Simulation summary

[PET-OMAD-S (machine-learned potential)] RhAl₇ (No. 123): lowest optical-branch frequency at the BZ center (negative for an imaginary mode) = -28.22 1/cm
[r2SCAN] Zr₂Co (No. 140): lowest optical-branch frequency at the BZ center (negative for an imaginary mode) = 86.09 1/cm
[HSE06] Ti₃Mo₂Pt (No. 123), at 6 GPa: lowest optical-branch frequency at the BZ center (negative for an imaginary mode) = 60.40 1/cm
[rVV10] ordered SnPbSTe₀.₅Se₀.₅ (No. 6), +2.4% [100] uniaxial strain: lowest optical-branch frequency at the BZ center (negative for an imaginary mode) = 22.81 1/cm
[PET-OMAD-S (machine-learned potential)] Ta₄Nb₄NiPd₃ (No. 107), at 1.5 GPa: lowest optical-branch frequency at the BZ center (negative for an imaginary mode) = 49.18 1/cm
[HSE06] ordered SrAuAs₀.₇₅P₀.₂₅ (No. 44), ε_biax = -0.5% in the (001) plane: lowest optical-branch frequency at the BZ center (negative for an imaginary mode) = 25.30 1/cm
[rev-vdW-DF2] tungstenite (tungsten disulfide) (No. 194): lowest optical-branch frequency at the BZ center (negative for an imaginary mode) = 26.43 1/cm, lattice thermal conductivity (κxx + κyy + κzz)/3 at 300 K = 126.0 W/mK, κL perpendicular to c at 300 K = 187.5 W/mK, κL along the c axis at 300 K = 2.954 W/mK, mean κ_lat of the monoisotopic crystal at T = 300 K = 176.2 W/mK; vs measured: thermal conductivity 53 W/(m K) (bilayer), thermal conductivity 124 W/(m K) (in the basal plane, 295 K), thermal conductivity 2.9 W/(m K) (along c, 295 K, frequency-domain thermoreflectance)
[SevenNet-l3i5 (machine-learned potential)] LaAgSeTe (R-3m): lowest optical-branch frequency at the BZ center (negative for an imaginary mode) = 22.20 1/cm
[r2SCAN+D3(BJ)] BiSb3S4Te2 (Cm), -2% uniaxial strain along [010]: lowest optical-branch frequency at the BZ center (negative for an imaginary mode) = 41.68 1/cm
[PBEsol] BaCaBeSb₂ (No. 36): lowest optical-branch frequency at the BZ center (negative for an imaginary mode) = 53.83 1/cm
[PBEsol] Ba2Y2O5 (C2/m), -4.5% uniaxial strain along [100]: lowest optical-branch frequency at the BZ center (negative for an imaginary mode) = 87.04 1/cm, mean electronic dielectric constant ε∞ = 4.339, directionally averaged long-wavelength refractive index = 2.083
[PET-OMat-S (machine-learned potential)] SnVAsO₆ (No. 149) (remark: not the ground state): lowest optical-branch frequency at the BZ center (negative for an imaginary mode) = 163.6 1/cm
[MACE-MPA-0 (machine-learned potential)] B8 barium oxide, ε_biax = -2% in the (112̄0) plane: lowest optical-branch frequency at the BZ center (negative for an imaginary mode) = 81.11 1/cm
[r2SCAN] cubic boron arsenide, +3% [001] uniaxial strain: lowest optical-branch frequency at the BZ center (negative for an imaginary mode) = 679.5 1/cm
[HSE06] KRbPdO₂ (No. 12): lowest optical-branch frequency at the BZ center (negative for an imaginary mode) = 69.85 1/cm
[GAM] YRh2NiB (P4/mmm): lowest optical-branch frequency at the BZ center (negative for an imaginary mode) = 118.0 1/cm
[EAM (force field)] TiPt6Pd (P4/mmm), at 5 GPa: lowest optical-branch frequency at the BZ center (negative for an imaginary mode) = 70.44 1/cm
[PBEsol] Zn2SeTe (P3m1): lowest optical-branch frequency at the BZ center (negative for an imaginary mode) = 41.39 1/cm, lattice thermal conductivity (κxx + κyy + κzz)/3 at 300 K = 10.19 W/mK, κL perpendicular to c at 300 K = 10.44 W/mK, κL along the c axis at 300 K = 9.690 W/mK, mean κ_lat of the monoisotopic crystal at T = 300 K = 10.63 W/mK
[PBEsol] NiSn₄ (No. 139), ε_biax = -1.2% in the (001) plane: lowest optical-branch frequency at the BZ center (negative for an imaginary mode) = 35.96 1/cm
[PBEsol] NbCoNiAl (F-43m), +1% uniaxial strain along [111]: lowest optical-branch frequency at the BZ center (negative for an imaginary mode) = 87.52 1/cm
[PBEsol] In3O2 (R-3m): lowest optical-branch frequency at the BZ center (negative for an imaginary mode) = -46.70 1/cm
[PBEsol] VPd2Al (Fm-3m), on the lattice of VNi2Al: lowest optical-branch frequency at the BZ center (negative for an imaginary mode) = 163.1 1/cm
[HSE06] tetragonal yttrium disilicide, +3% [100] uniaxial strain: lowest optical-branch frequency at the BZ center (negative for an imaginary mode) = 101.2 1/cm
[PBEsol] stishovite (SiO2) (P42/mnm): lowest optical-branch frequency at the BZ center (negative for an imaginary mode) = 216.7 1/cm, lattice thermal conductivity (κxx + κyy + κzz)/3 at 300 K = 82.84 W/mK, κL perpendicular to c at 300 K = 64.79 W/mK, κL along the c axis at 300 K = 118.9 W/mK, mean κ_lat of the monoisotopic crystal at T = 300 K = 84.70 W/mK; vs measured: thermal conductivity 80 W/(m K) (single crystal, 295 K, time-domain thermoreflectance)
[r2SCAN] ordered YAl₀.₅Ga₀.₅N₂ (No. 12): lowest optical-branch frequency at the BZ center (negative for an imaginary mode) = 101.0 1/cm, mean electronic dielectric constant ε∞ = 7.551, directionally averaged long-wavelength refractive index = 2.748
[EAM (force field)] Ti₄NiPd (No. 65): lowest optical-branch frequency at the BZ center (negative for an imaginary mode) = 43.90 1/cm
[EAM (force field)] Pt5Pd (Cmmm), +1.5% shear strain between [001] and [100]: lowest optical-branch frequency at the BZ center (negative for an imaginary mode) = 86.43 1/cm
[PET-OMat-S (machine-learned potential)] TaPt2Ag (I4/mmm), on the lattice of HfPt2Ag: lowest optical-branch frequency at the BZ center (negative for an imaginary mode) = 95.98 1/cm
[rVV10] ScInSb2S6 (R3m), +3% biaxial strain in the (0001) plane, other dimensions held: lowest optical-branch frequency at the BZ center (negative for an imaginary mode) = -52.31 1/cm
[r2SCAN] ordered CdS₀.₆Se₀.₄ (No. 119), -1% [001] uniaxial strain: lowest optical-branch frequency at the BZ center (negative for an imaginary mode) = 36.36 1/cm
[BEEF-vdW] Mo₂Ni (No. 140): lowest optical-branch frequency at the BZ center (negative for an imaginary mode) = 126.2 1/cm
[r2SCAN] GaAl2P2Sb (I-4m2): lowest optical-branch frequency at the BZ center (negative for an imaginary mode) = 87.68 1/cm, lattice thermal conductivity (κxx + κyy + κzz)/3 at 300 K = 30.33 W/mK, κL perpendicular to c at 300 K = 35.17 W/mK, mean κ_lat of the monoisotopic crystal at T = 300 K = 31.32 W/mK